Calculated properties

## Zr3Ag5 (110) surface [#123], t_film = 7.1 Å
HISS results
calculated band gap: 0.00 eV

## orthorhombic CsO4I (001) surface [#62], t_film = 21.6 Å
DFT-PBEsol results
electron affinity: 4.70 eV

## BiSBr [#11], 2D form, 3-layer slab
r²SCAN+D3(BJ) results
electron affinity: 4.86 eV

## Mg3Zn3S4Te2 [P3m1], neutral Te vacancy (next to 4 Mg), 36-atom cell, from the pure elements
DFT (LDA) results
remark: doubtful: it includes the strain energy of another functional's geometry
formation energy: 2.51 eV

## HgZn3S3Te [P3m1], (11-20) surface, 10.0 Å film
DFT (LDA) results
electron affinity: 4.53 eV

## KAgCO3 [Pcca], Ge substituting for C, 12.5% Ge
DFT-PBEsol results
calculated widest gap near the Fermi level: 2.155 eV
calculated gap between filled and empty levels: 2.155 eV

## Cs2Te3 [#36], Cs-site Ba (8-fold site), with 12.5% barium
DFT-r2SCAN results
calculated widest gap near the Fermi level: 0.601 eV
calculated gap between filled and empty levels: 0.000 eV

## BiVO4 [#60]
DFT-PBEsol results
volume: 13.1 Å³ per atom
experiment: volume 13.51 Å³/atom (diffraction)

## Ta3W3Mo [#8], neutral Ta vacancy (site 1 of 3), 28-atom supercell, referenced to the pure elements
DFT-r2SCAN results
formation energy: 3.75 eV

## K3Na3Cd3Sn2PbS12 [#5]
TPSSh results
median energy of the optical transitions: 6.577 eV

## La3Ir7Pt2 [#12]
DFT-HSE06 results
density of states within about 0.4 eV of the Fermi level: 0.574 states/eV per atom

## stannite Cu2HgSnSe4 [#121], Cu-site Pt, 1 out of 8
DFT-r2SCAN results
lattice constant a: 5.851 Å
lattice constant c: 11.63 Å
mean distance from the doped site to its 4 nearest neighbours: 2.469 Å
change in volume per atom: 0.827 %

## NiBi2PtO6 [#146], neutral H interstitial, simulation box of 30 atoms
PBEsol+U results
net spin moment of the cell: 5 μB
largest spin moment on one atom: 1.728 μB

## TiNi4 [#87]
DFT (LDA) results
density of states within about 0.2 eV of the Fermi level: 1.270 states/eV per atom

## Sc4FeCo3 [#139]
PET-OMat-S (machine-learned potential) results
remark: without LO-TO splitting
highest zone-center phonon frequency: 308 cm⁻¹

## Hf2Zr2VN5 (110) surface [#12], t_film = 11.9 Å
DFT-PBEsol results
surface energy: 2.85 J/m²

## Zr3N2 [#167], neutral N vacancy, simulation box of 30 atoms
DFT-PBEsol results
density of states within about 0.4 eV of the Fermi level: 0.562 states/eV per atom

## Ti2V6C4AsP3 [#8]
PET-OMat-S (machine-learned potential) results
volume: 11.7 Å³ per atom

## In2Ga4Te5Se, Te-site Sb (site 3 of 5) in a sheet, 1 out of 15
DFT-HSE06 results
remark: doubtful
ionization potential: 5.64 eV

## InAlPSb [Cc], (010) surface, 4.2 Å film
GW (G0W0 from r²SCAN) results
calculated smallest direct gap: 3.228 eV

## MgB2S4 [I4/m], neutral S vacancy, 56-atom cell, from the pure elements
SevenNet-l3i5 (machine-learned potential) results
formation energy: 2.88 eV

## Nb6RhAu [Pm-3], Pt substituting for Au, 1 in 4
DFT-PBEsol results
substitution energy: -1.10 eV

## NbIrCuAl (110) surface [#216], t_film = 8.7 Å
HLE17 results
calculated band gap: 0.00 eV

## Fe5Pt4Ni7 [Pmmm], Al substituting for Fe (site 2 of 3), 20% Al
DFT-HSE06 results
density of states within about 0.4 eV of the Fermi level: 0.210 states/eV per atom
spin polarisation near the Fermi level: -18.59 %
net spin moment of the cell: 20.21 μB
largest spin moment on one atom: 3.610 μB